BN [F$\bar{4}$3m], at p = 6 GPa by MS2 -> calculated minimum vertical band gap 9.908 eV [experiment: BN (hexagonal (h-BN), P63/mmc): smallest direct gap 6.45 eV (film, doped, 300 K, photocurrent excitation spectroscopy)]
Pb2ZrHfO6 [Pmm2], +1.6% uniaxial strain along [001] by HSE06@PBE -> calculated minimum vertical band gap 3.835 eV